Q: What does r2SCAN give for B substituting for C in PdCs2C2 (P-3m1) (1 in every 12 substituted) (remark: doubtful)?
A: The M_tot per cell is 1 μ_B and the max. atomic spin moment m_s is 0.223 μ_B.

Q: What does r2SCAN give for cobalt metastannate (R-3)?
A: The magnetic moment is 0.60 μB/atom.

Task: estimate the PBEsol result for CsVBr3 (P63/mmc) (remark: not the ground state).
Answer: max. atomic spin moment m_s 2.472 μ_B
Experimentally, CsVBr3 (P63/mmc) has an ordered moment of 1.87 μB (for V, neutron diffraction).

Q: What does PET-OMat-S+D3(BJ) (machine-learned potential) give for an ultrathin sheet of diantimony tritelluride (Pnma) (thickness 1 layer)?
A: The cleavage energy is 0.43 J m⁻².

Task: estimate the PBEsol result for corundum-type diindium trioxide(0001) surface (d_slab = 9.8 Å).
Answer: E_vac − E_CBM 5.20 eV
As measured, In2O3 (Ia-3) has an electron affinity of 4.5 eV.

Q: What does PBEsol+D3 give for PbCaF4 (P2_1/m) (remark: doubtful: it includes the strain energy of another functional's geometry)?
A: The formation energy from the elements is -3.28 eV atom⁻¹.

Q: What does PET-OMat-S (machine-learned potential) give for a neutral Mg vacancy in Cd2MgS3 (P3m1) (24-atom cell, from the pure elements)?
A: The defect formation enthalpy ΔH_f is 5.54 eV.

Q: What does PBE give for AlTi2C MAX phase(10-10) surface (d_slab = 5.3 Å)?
A: The calculated bandgap is 0.00 eV.
Experiment gives bulk AlTi2C (MAX phase, P63/mmc) a band gap of 0 eV (a metal, no gap).

Q: What does PBEsol give for GeSi2C2Sn (P3m1)?
A: The length of lattice vector a is 3.484 Å, the unit-cell parameter c is 8.755 Å, the mass per unit volume is 4.900 g/cm3, the average nearest-neighbour interatomic distance is 1.991 Å and the closest atom–atom distance is 1.862 Å.

Task: estimate the r2SCAN result for C54 titanium digermanide(001) surface (d_slab = 10.9 Å).
Answer: average nearest-neighbour interatomic distance 2.619 Å, film thickness (nucleus to nucleus) 9.021 Å and closest atom–atom distance 2.568 Å

Q: What does PBEsol give for fcc calcium metal (Fm-3m)?
A: The DOS near E_F (about ±0.2 eV) is 1.313 states/eV per atom and the mean carrier speed at the Fermi energy is 3.835 10⁵ m/s.

Task: estimate the r2SCAN result for the (001) facet of neighborite (sodium magnesium trifluoride) (d_slab = 10.7 Å).
Answer: ionization energy 8.42 eV

Q: What does PBE give for Pd3Ti2(001) surface (Cmcm) (d_slab = 6.9 Å)?
A: The DOS near E_F (about ±0.2 eV) is 1.051 states/eV per atom.

Q: What does PBEsol give for 1T-PtSe2 (P-3m1)?
A: The DOS near E_F (about ±0.4 eV) is 0.261 states/eV per atom.

Task: estimate the LDA result for GaIn2P2As(010) surface (Imm2) (d_slab = 18.4 Å).
Answer: E_vac − E_CBM 4.53 eV

Task: estimate the r2SCAN+SOC result for B substituting for C (4-fold site) in TaSi3C2Ge2 (Pm) (12.5% B doping).
Answer: DOS near E_F (about ±0.4 eV) 0.250 states/eV per atom

Q: What does PBEsol give for face-centered cubic nickel(001) surface (d_slab = 8.7 Å)?
A: The average nearest-neighbour interatomic distance is 2.414 Å, the film thickness (nucleus to nucleus) is 6.829 Å and the closest atom–atom distance is 2.405 Å.

Q: What does r2SCAN give for Hg3ZnCdSeTe4 (Cm)?
A: The average distance from Zn to its 4 nearest neighbors is 2.663 Å and the average distance from Cd to its 4 nearest neighbors is 2.762 Å.

Q: What does PBE give for SiGe (Pmc21)?
A: The length of lattice vector a is 3.960 Å, the b lattice parameter is 5.591 Å and the unit-cell parameter c is 11.89 Å.

Q: What does PBEsol give for GeSiO4(001) surface (P2_1) (d_slab = 14.1 Å)?
A: The ionization energy is 8.08 eV.

Q: What does PBE give for CdPdHf4(100) surface (C2/m) (d_slab = 17.8 Å)?
A: The DOS near E_F (about ±0.2 eV) is 1.088 states/eV per atom.

Q: What does r2SCAN+rVV10 give for a sheet of α-SnS (Pnma) (1 layer)?
A: The E_vac − E_CBM is 3.08 eV.
In experiments on SnS (Pnma), the electron affinity is 3.65 eV (single crystal, 300 K, XPS and IPES).

Task: estimate the r2SCAN result for GaScY6N8 (C2/m).
Answer: length of lattice vector a 22.03 Å, b lattice parameter 3.369 Å, unit-cell parameter c 5.906 Å and ∠(a, c) of the conventional cell 95.94 °

Task: estimate the r2SCAN+D4 result for the (11-20) surface of HgZnTe2 (R3m) (6.7 Å film).
Answer: ionization energy 5.29 eV